DFT results

Crystal	Case	expt.	Method	E_vac − E_VBM [eV]
(110)-oriented sphalerite ZnSe surface	8.0 Å thin film	ionisation energy = 6.82 eV ((110) face)	PBE	5.69